Calculated properties

* MnSiN₂ (Pna2₁): r2SCAN largest spin moment on one atom 3.742 μB
* CdMnFeO4 (Pnma): PBE+U largest spin moment on one atom 4.280 μB
* intermetallic Sc₂RuFe₃ (P6₃/mmc): PBE largest spin moment on one atom 1.660 μB
* lead iron tantalum oxide PbFeTaO₅ (C2/c): PBE+U largest spin moment on one atom 4.220 μB
* PbNiBO₄ (Ccc2): PBE+U largest spin moment on one atom 1.880 μB
* cesium chromium fluoride CsCrF₄ (P-62m): PBE+U largest spin moment on one atom 2.890 μB
* cadmium iron oxide CdFe₂O₄ (I4₁/amd): MS2 largest spin moment on one atom 1.031 μB
* MnNiV4O12 (C2): PBE+U largest spin moment on one atom 4.560 μB
* iron cobalt fluoride FeCoF₄ (Cmmm), ε_[010] = -2.4%, uniaxial: revPBE largest spin moment on one atom 3.592 μB
* bismuth iron aluminum oxide BiFeAl₂O₆ (R3): r2SCAN (remark: not the ground state) largest spin moment on one atom 3.912 μB
* copper vanadium oxide Cu₂V₄O₁₁ (C2/m): r2SCAN largest spin moment on one atom 0.000 μB
* lanthanum cobalt aluminum boride La₂Co₂AlB₂ (C2/c): PBE largest spin moment on one atom 0.000 μB
* copper zinc fluoride CuZnF₄ (Cmmm): PBE largest spin moment on one atom 0.855 μB
* sodium iron oxide Na₄FeO₃ (Cc): r2SCAN largest spin moment on one atom 3.550 μB
* MnPS3 (C2/m), +3.6% shear strain between [010] and [100]: PBE largest spin moment on one atom 4.128 μB [lab value: unstrained MnPS3 (C2/m): ordered moment = 4.43 μB (for Mn, by neutron diffraction)]
* TaMo₃S₅Se₃ (P3m1): rev-vdW-DF2 (remark: doubtful) largest spin moment on one atom 0.088 μB